First-principles data

| crystal | symmetry | system | theory | theoretical bandgap energy [eV] | expt. |
|---|---|---|---|---|---|
| Hf$_2$ZrNbO$_8$ | C222, #21 | - | DFT (r2SCAN) | 0.0 | - |
| SnGeSi$_2$O$_8$ | C2/m, #12 | - | GW (G₀W₀@PBE) | 4.8 | - |
| Bi$_4$S$_3$Te$_3$ | C2/m, #12 | - | rVV10 | 0.0 | Bi2Te1.5S1.5 (alloy, R-3m): band gap 0.2 eV (ARPES at 10-80 K) |
| TiAlAs | Fdd2, #43 | +3.6% biaxial strain in the (001) plane, other dimensions held | DFT-PBEsol | 0.0 | - |
| zinc-blende SiGe | F-43m | - | hybrid DFT (HSE06) | 1.2 | Si0.5Ge0.5 (alloy, amorphous): optical gap 1.43 eV (film, hydrogenated a-Si,Ge:H, about 50 at.% Ge, magnetron sputtered, Tauc plot) |
| SnPtS$_4$ | P$\bar{3}$m1, #164 | +2.25% biaxial strain in the (0001) plane, other dimensions held | rVV10 | 0.5 | - |
| Ga3AlAs4 | Pmm2 | +2% uniaxial strain along [100] | DFT-PBEsol | 0.6 | Ga0.75Al0.25As (alloy, F-43m): band gap 1.81 eV (film, 300 K, direct, reflectivity) |
| Pb$_2$HfTiO$_6$ | P4/mmm, #123 | at 2 GPa | WC | 1.6 | - |